Calculated properties

Calculations on Cd on the In site (Cd_In) (site 2 of 2) in PdIn (P6/mmm, no. 191) (substituted fraction x = 1/18) with hybrid DFT (HSE06) (remark: doubtful: it includes the strain energy of another functional's geometry) yield an energy of substitution of 0.4 eV.
With DFT (r2SCAN), we obtain for the (001) surface plane of LaBrI2 (P2_1/m, no. 11) (thickness t = 7.5 Å) a surface energy γ of 0.0 J/m^2.
With HLE17, we obtain for the (110) surface plane of CsKPdH2 (I4mm, no. 107) (thickness t = 9.0 Å) a theoretical band gap E_g of 2.0 eV.
Calculations on the (11-20) surface of HgAs2 (P-3m1) (5.5 Å film) with PET-OMAD-S+D3(BJ) (machine-learned potential) yield a surface energy γ of 0.8 J/m^2.
Calculations on ε-Mn4N with hybrid DFT (HSE06) yield a theoretical band gap E_g of 0.0 eV.
With DFT-PBEsol, we obtain for ZrSi2 (Cmcm) a density of electronic states g(E) within roughly 0.2 eV on either side of the Fermi level of 0.230 states/eV per atom.
Calculations on a neutral native Cl interstitial (Cl_i) in ilmenite-type NaMnCl3 (cell size N_atoms = 30) with r2SCAN+rVV10 yield a net spin magnetic moment per cell of 29 μ_B and a largest local magnetic moment (spin contribution) of 4.551 μ_B.
Calculations on the (010) surface plane of NbVO5 (P2_1/m, no. 11) (thickness t = 3.7 Å) with HISS yield a theoretical band gap E_g of 4.6 eV.
With r2SCAN+rVV10, we obtain for Cd on the Al site (Cd_Al) in Heusler ScAu2Al (substituted fraction x = 1/8) a density of electronic states g(E) within roughly 0.4 eV on either side of the Fermi level of 0.411 states/eV per atom.
Calculations on Mg4LaZn8 (C2/m, no. 12) with vdW-DF2 yield a density of electronic states g(E) within roughly 0.4 eV on either side of the Fermi level of 0.333 states/eV per atom.
With DFT-PBEsol, we obtain for Zn on the Pd site (Zn_Pd) in Ti6PdAu (Pm-3, no. 200) (substituted fraction x = 1/4) a density of electronic states g(E) within roughly 0.4 eV on either side of the Fermi level of 1.173 states/eV per atom.
With WC, we obtain for CoPd3Si4 (Pm, no. 6) a density of electronic states g(E) within roughly 0.4 eV on either side of the Fermi level of 0.284 states/eV per atom.
Calculations on the (100) surface of zircon-type LuVO4 (I41/amd) (3.5 Å film) with hybrid DFT (HSE06) yield a theoretical smallest direct gap of 5.152 eV. Experiment gives bulk LuVO4 (I41/amd) a band gap of 3.87 eV (luminescence excitation spectra).
Calculations on Fe on the Pt site (Fe_Pt) (site 1 of 3) in monoclinic Pt3Si (16.7% Fe-doped) with hybrid DFT (HSE06) (remark: doubtful: this method may have relaxed the cell to another structure than the given one) yield a density of electronic states g(E) within roughly 0.4 eV on either side of the Fermi level of 0.271 states/eV per atom, a spin polarisation of the electronic states near the Fermi level of -0.07 %, a net spin magnetic moment per cell of 3.596 μ_B and a largest local magnetic moment (spin contribution) of 3.426 μ_B.
With PBEsol+DMFT, we obtain for the (110) surface plane of Sc5CoGa4 (P4/mmm, no. 123) (thickness t = 6.8 Å) a theoretical band gap E_g of 0.0 eV.
Calculations on Nb8ReN9 (R3m) (far pair) with vdW-DF2 yield a density of electronic states g(E) within roughly 0.4 eV on either side of the Fermi level of 0.311 states/eV per atom.
Calculations on Zn on the Ni site (Zn_Ni) (site 4 of 4) in RhCoNi4Al6 (Pmm2, no. 25) (substituted fraction x = 1/8) with DFT (r2SCAN) yield a density of electronic states g(E) within roughly 0.4 eV on either side of the Fermi level of 0.379 states/eV per atom, a spin polarisation of the electronic states near the Fermi level of -5.13 %, a net spin magnetic moment per cell of 2.163 μ_B and a largest local magnetic moment (spin contribution) of 1.002 μ_B.
With hybrid DFT (HSE06), we obtain for CdAl4SbAs2PSe (Pm, no. 6) a ΔE_mix vs. Pm CdAl4SbAs3Se and Pm CdAl4SbP3Se of -0.211 meV atom⁻¹.
With DFT (LDA), we obtain for the (100) surface plane of ZrNiCuSi2 (I-4m2, no. 119) (thickness t = 7.4 Å) a WF of 4.7 eV.
Calculations on the (110) surface plane of La2NSeF (C2/m, no. 12) (thickness t = 3.8 Å) with hybrid DFT (HSE06) (remark: doubtful: the cells may differ in a second way, such as a distortion that only some of them made, so their differences needn't come from the stated change) yield a theoretical smallest direct gap of 2.447 eV.
With hybrid DFT (HSE06), we obtain for In on the Si site (In_Si) in MgSiO3 post-perovskite (substituted fraction x = 1/12) a theoretical largest gap near E_F of 6.119 eV, a theoretical energy gap between occupied and unoccupied states of 0.000 eV, a net spin magnetic moment per cell of 1 μ_B and a largest local magnetic moment (spin contribution) of 0.062 μ_B. When undoped MgSiO3 (enstatite, Pbca) is measured, the band gap is 8.8 eV (300 K, normal-incidence specular reflectance).
With hybrid DFT (HSE06), we obtain for Nb on the Sb site (Nb_Sb) (site 2 of 2) in hexagonal GeSb4Te7 (substituted fraction x = 1/16) (remark: doubtful: it includes the strain energy of another functional's geometry) an energy of substitution of -0.4 eV.
Calculations on the (110) surface plane of TiPtCuAl (F-43m, no. 216) (thickness t = 10.8 Å) with DFT (LDA) yield a density of electronic states g(E) within roughly 0.2 eV on either side of the Fermi level of 0.583 states/eV per atom.
Calculations on Ga5N2P2As (Imm2, no. 44) with r2SCAN+SOC yield a theoretical smallest direct gap of 0.778 eV.
Calculations on the (010) surface plane of Ge5S2SeTe2 (Cm, no. 8) (thickness t = 4.0 Å) with hybrid DFT (HSE06) yield an E_vac − E_VBM of 5.3 eV.
With PET-MAD-S 1.6 (machine-learned potential), we obtain for W on the Nb site (W_Nb) in Zr4NbAu3 (P4/mmm, no. 123) (substituted fraction x = 1/4) an energy of substitution of 0.1 eV.
With hybrid DFT (HSE06), we obtain for Ti on the Zn site (Ti_Zn) in kesterite Cu2ZnGeS4 (substituted fraction x = 1/4) (remark: doubtful: it includes the strain energy of another functional's geometry) an energy of substitution of -0.6 eV.
Calculations on the (100) surface of Cs2IrFCl5 (I4mm) (7.1 Å film) with HSE03 yield a net magnetization of 0.1 μ_B/atom.
With hybrid DFT (HSE06), we obtain for P substituting for O in Lu5Sn3O (Fmmm) (1 in 4) a density of electronic states g(E) within roughly 0.4 eV on either side of the Fermi level of 0.463 states/eV per atom.
With DFT-PBEsol, we obtain for Ti3Rh (Cmcm, no. 63) an atomic volume of 15 Å³/atom.
With DFT-PBEsol, we obtain for a neutral vacant Rb site (Va_Rb) (site 2 of 3) in Rb3BiF6 (R3, no. 146) (pure-element reservoirs, 30-atom supercell) a formation enthalpy of 4.6 eV.
With DFT (r2SCAN), we obtain for a neutral Hf vacancy (next to 4 C and 2 N) in Hf5CN4 (I4/mmm) (50-atom cell, from the pure elements) a formation enthalpy of 4.8 eV.